Computed values

Task: estimate the PBE+U result for Bi4FeAl7O18 [P2].
Answer: volume 12.6 Å³/atom

Q: What does GGA-PBE give for In2Ag [R3m]?
A: The volume is 23.8 Å³/atom.
As measured, In2Ag (I4/mcm) has a volume of 22.17 Å³/atom (diffraction).

Q: What does SevenNet-0+D3(BJ) (machine-learned potential) give for AlGaCu2O4 [C2/m]?
A: The volume is 10.5 Å³/atom.

Task: estimate the revTPSS result for Al3In2P2As3 [Imm2].
Answer: volume 24.0 Å³/atom

Task: estimate the PET-OMat-S (machine-learned potential) result for AlNiCo [Cm] (under biaxial strain of +1% in the (001) plane).
Answer: volume 11.7 Å³/atom

Task: estimate the AM05 result for ReW3V4Zr4 [C2/m] (+1% uniaxial strain parallel to [100]).
Answer: volume 17.0 Å³/atom

Q: What does PET-OMAD-S (machine-learned potential) give for SnAsGe2 [Pmm2] (at 4 GPa)?
A: The volume is 19.8 Å³/atom.

Q: What does MACE-MPA-0+D3(BJ) (machine-learned potential) give for Mo3WS4Se4 [P3m1] (under biaxial strain of +1% in the (0001) plane)?
A: The volume is 19.3 Å³/atom.